Simulation summary

At the non-SCC DFTB (tight binding) level, alpha-quartz SiO$_2$ (+0.75% biaxial strain in the (0001) plane) (remark: without LO-TO splitting) shows a maximum zone-center phonon frequency (no LO-TO splitting) of 1182 1/cm. When unstrained SiO2 (P3221) is measured, the highest zone-centre phonon is 1157 cm⁻¹ (1.5 K, infrared reflectivity fit).